First-principles data

According to DFT-r2SCAN, Ca2YN2 (space group P-3m1) has a magnetic moment per atom of 0.06 μB per atom. According to DFT-PBE, KCr2OF5 (space group P4/mmm) has a density of 3.53 g/cc, an E_hull (compound itself excluded from the hull) of 129 meV/atom and an E_coh per atom of 4.48 eV atom⁻¹. At the DFT-r2SCAN level, NbO2 (niobium dioxide) (space group Immm) shows a ΔEf of -2.76 eV atom⁻¹. When NbO2 (deformed rutile, I41/a) is measured, the formation enthalpy is -2.752 eV/atom (298.15 K, third-law analysis of data at 1673-1823 K, H2 reduction equilibrium). At the r2SCAN+rVV10 level, TlAgTe (space group P21/m) shows a magnetic moment per atom of 0.00 μB per atom. At the DFT-r2SCAN level, KLiCrO4 (space group I222) shows a volume of 15.6 Å³ per atom. Experiment gives KLiCrO4 (Pna21) a volume of 15.01 Å³/atom (diffraction). At the DFT-PBE level, NaO (sodium peroxide) (space group Cmce) shows a ΔEf of -1.05 eV atom⁻¹. In the lab, Na2O2 (P-62m) shows a formation enthalpy of -510.9 kJ/mol (298 K). At the DFT-r2SCAN level, KV2H7 (space group Amm2) shows a magnetic moment per atom of 0.00 μB per atom. According to DFT-r2SCAN, CuNi2O3 (space group C2/m) has a highest magnetic moment on any atom of 1.57 Bohr magnetons, a magnetisation μ0M of 0.00 T and a ferromagnetic stabilization energy relative to the lowest competing magnetic order of -55 meV per magnetic atom. According to r2SCAN+rVV10, CsAu2Bi (space group I4_1/amd) has a volume of 38.5 Å³ per atom. At the r2SCAN+rVV10 level, TlInGe2Se6 (space group P1) shows a magnetic moment per atom of 0.00 μB per atom. According to DFT-PBE, TaOsIr (space group Pnma) has a magnetic moment per atom of 0.00 μB per atom. At the r2SCAN+rVV10 level, LaMg2RuO6 (space group R-3) shows a magnetic moment per atom of 0.00 μB per atom. At the DFT-HSE06 level, Cs2AgSb (space group Cmcm) shows a ΔEf of -0.46 eV atom⁻¹. According to r2SCAN+rVV10, RbReBr5 (space group C2/m) has a computed energy gap of 0.00 eV. At the r2SCAN+rVV10 level, AgGaSi2As4 (space group I-4) shows a volume of 22.1 Å³ per atom. At the DFT-HSE06 level, Cs2PdBr4F2 (space group I4/mmm) shows a computed energy gap of 1.21 eV.